Computed values

Er<sub>3</sub>Tl<sub>4</sub> (space group R-3)
functional: r2SCAN
remark: 4f moments left out
magnetic moment per atom: 0.00 μB per atom

KNi<sub>2</sub>In<sub>9</sub> (space group P6/mmm)
functional: r2SCAN
volume: 23.9 Å3/atom
experiment: volume 23.64 Å³/atom (293 K, diffraction)

C49 hafnium digermanide
functional: r²SCAN+rVV10
formation energy per atom: -0.52 eV atom⁻¹

Li<sub>2</sub>Ni<sub>7</sub>Ga<sub>3</sub> (space group Fmmm)
functional: r²SCAN with the coupling to phonons
electronic specific heat coefficient γ calculated with r2SCAN: 13.23 mJ/(mol K²)